Simulation summary

TiSiO4 in Pnc2, -3% biaxial strain in the (001) plane, other dimensions held | PBE | average nearest-neighbor distance ⟨d_NN⟩ 1.752 angstrom | distance from silicon to the closest atom in its first coordination shell 1.699 angstrom | longest Si bond length in the first coordination shell 1.877 angstrom
CrB-type strontium monosilicide, +2.4% isotropic strain within the (100) plane | LDA (VWN) | density of electronic states g(E) within roughly 0.2 eV on either side of the Fermi level 0.394 states/eV per atom
In5N2P3 in Imm2, -2.25% uniaxial strain along [100] | PBEsol | energy difference ΔE with respect to the unstrained lattice 3.593 meV/atom | applied uniaxial stress (σ > 0 for tension) -2.413 GPa
ordered Ge₀.₁₂₅Si₀.₈₇₅ in R3m | HSE06 | calculated lowest direct bandgap 2.069 eV
β-silicon nitride, relaxed from P63 | revPBE | calculated lowest direct bandgap 4.583 eV; vs experiment: Si3N4 (cubic spinel, Fd-3m): band gap 4.8 eV (powder, soft X-ray absorption and emission spectroscopy)
VNbTi₂O₈ in Cmm2, +3.6% [010] uniaxial strain, lateral dimensions fixed | PBE | net magnetization 0.2 Bohr magnetons per atom
Pb₂ScKO₆ in Amm2, at a pressure of 10 GPa | r²SCAN | atomic volume 14 Å^3/atom
Ta₂O₅ (tantalum pentoxide) in Pmmn | r²SCANh | calculated band gap E_g 3.4 eV; vs experiment: Ta2O5 (Amm2): band gap 4.0 eV (powder, diffuse reflectance)
Ta2NbC3 in Immm, on the lattice of Ta2VC3 | PBEsol | density of electronic states g(E) within roughly 0.2 eV on either side of the Fermi level 0.292 states/eV per atom
VNb₄C₂N₃ in P6̄m2, -0.75% [112̄0] uniaxial strain | PBEsol | cell parameter along the c axis 14.01 angstrom | mass density 7.788 g cm⁻³ | average nearest-neighbor distance ⟨d_NN⟩ 2.176 angstrom | distance from carbon to the closest atom in its first coordination shell 2.129 angstrom | longest C bond length in the first coordination shell 2.203 angstrom | mean lateral strain ε_lat 0.179 %
Mn₂PI in Cm, -1% [100] uniaxial strain | HSE06 | calculated lowest direct bandgap 2.365 eV | maximum site-projected spin moment 4.269 μ_B
Mo₂S₂SeTe in P3m1, +3% isotropic strain within the (0001) plane | LDA | atomic volume 20 Å^3/atom
MoNbSe₂Te₂ in P2/m | PBE | atomic volume 26 Å^3/atom
Zn₃Pt₄Ge₃ in P2/m | SCAN | density of electronic states g(E) within roughly 0.2 eV on either side of the Fermi level 0.259 states/eV per atom
Li2CoTiO4 in P-1 | r²SCAN (remark: doubtful: it includes the strain energy of another functional's geometry) | E_f -2.4 eV/atom
ordered FeSe₀.₅Te₀.₅ in Pmmn, -2.4% [001] uniaxial strain, lateral dimensions fixed | PBEsol | average nearest-neighbor distance ⟨d_NN⟩ 2.453 angstrom | distance from selenium to the closest atom in its first coordination shell 2.409 angstrom | longest Se bond length in the first coordination shell 2.490 angstrom